Sn₂C in Fm3̄m, no. 225 by GGA-PBEsol -> average volume per atom 20.4 Å³/atom
CeAg2Cd in Fm-3m by PBEsol+SOC -> electronic density of states near the Fermi level (within about 0.2 eV) 2.331 states/eV per atom, largest local spin magnetic moment μ_spin 0.532 μ_B, magnitude of the largest atomic orbital magnetic moment 0.610 μ_B
Zr2ZnN in R-3m by GGA-PBEsol -> ρ_0λ averaged over transport directions 14.40 10⁻¹⁶ Ω m², resistivity–mean free path product in the basal plane 13.09 10⁻¹⁶ Ω m², bulk resistivity × MFP, c direction 17.99 10⁻¹⁶ Ω m², Hill-averaged Poisson ratio 0.309, polycrystalline longitudinal sound velocity 5.573 km s⁻¹, S-wave velocity of the polycrystalline material 2.931 km s⁻¹
CaGeS₂ in Pm, no. 6 by GGA-PBEsol (remark: without LO-TO splitting) -> highest optical phonon frequency at Γ 271 cm-1
CsNdO₂ in R3̄m, no. 166, 4 GPa by r²SCAN (remark: without LO-TO splitting) -> highest optical phonon frequency at Γ 453 cm-1
MgCdZnS₃ in R3m, no. 160 by GGA-PBEsol -> Debye temperature from elastic wave velocities 279.2 K
Ta₁₀NiPt in C2/m, no. 12 by GGA-PBEsol -> calculated band gap 0.00 eV
Hf₄Si₃GeS₄ in I4̄2m, no. 121, at the lattice parameters of Nb₄Si₃GeS₄ by HSE06 -> calculated band gap 0.00 eV
RhCu₂Al₃ in Cmmm, no. 65 by LDA -> calculated band gap 0.00 eV
In₂GaAl₂P₅ in I4̄m2, no. 119 by optB88-vdW -> calculated band gap 1.54 eV
Ta₅Mo in P3̄m1, no. 164 by HSE06 -> average volume per atom 17.6 Å³/atom
TiMoNi2Zn2 in P-3m1 by HSE06 (remark: without LO-TO splitting) -> highest optical phonon frequency at Γ 282 cm-1
Z-phase TaCrN in P4/nmm, no. 129 by HSE06 -> average volume per atom 10.9 Å³/atom
K₃NaS₄O₁₀ in Pm, no. 6 by r²SCAN (remark: without LO-TO splitting) -> highest optical phonon frequency at Γ 1194 cm-1
NiPtGe in F4̄3m, no. 216 by MS1 -> enthalpy of formation -0.35 eV per atom
Zr5S2Se6Te2 in P3m1 by rVV10 -> lowest q = 0 optical phonon frequency ν_opt (minus sign if imaginary) 13.82 cm-1
MgCuZn₂ in I4/mmm, no. 139 by PET-MAD-S 1.6 (machine-learned potential) -> lowest q = 0 optical phonon frequency ν_opt (minus sign if imaginary) 114.0 cm-1
BaLaZnNbO₆ in P1, no. 1 by HSE06 -> average volume per atom 13.2 Å³/atom
SrAgSb in P6̄m2, no. 187 by GGA-PBEsol -> average volume per atom 28.2 Å³/atom; vs measured: SrAgSb (P63/mmc): volume = 27.93 Å³/atom (diffraction)
Pt₂AgZn in Pmmm, no. 47 by HSE06 -> lowest q = 0 optical phonon frequency ν_opt (minus sign if imaginary) 75.38 cm-1
GdScO₂ in R3̄m, no. 166, 4 GPa by r²SCAN -> total magnetic moment per atom 1.75 Bohr magnetons per atom
LaAgOS (lanthanum silver oxysulfide) in Cmme, no. 67, at the lattice parameters of LaAuOS by r²SCAN -> calculated E_g^dir 2.180 eV
BaPt₂Au₄ in I4/mmm, no. 139 by MACE-MPA-0 (machine-learned potential) -> elastic stiffness c44 26.32 GPa, Hill-averaged Poisson ratio 0.374, polycrystalline longitudinal sound velocity 3.204 km s⁻¹, S-wave velocity of the polycrystalline material 1.437 km s⁻¹, Debye temperature from elastic wave velocities 176.0 K
GeH₃Cl (monochlorogermane) in Cmc2₁, no. 36, 1.5 GPa by PET-OMat-S+D3(BJ) (machine-learned potential) -> average volume per atom 13.9 Å³/atom